First-principles data

HgSe2Te2Zn3 (space group P3m1); PBEsol+D3(BJ); ΔHf -0.2 eV per atom
KLiNb2O6 (space group R32); GGA-PBEsol; CBM effective mass 0.49 mₑ
β-silicon nitride, (0001)-plane biaxial strain: +0.5%; PET-OMat-S (machine-learned potential); volume 11 Å³/atom; vs experiment: unstrained Si3N4 (P63/m): volume 10.42 Å³/atom (diffraction)
Al4As2PSb (space group P-42m), same cell size and shape as Ga4SbAs2P; revPBE; mh* (harmonic average over directions) 0.226 mₑ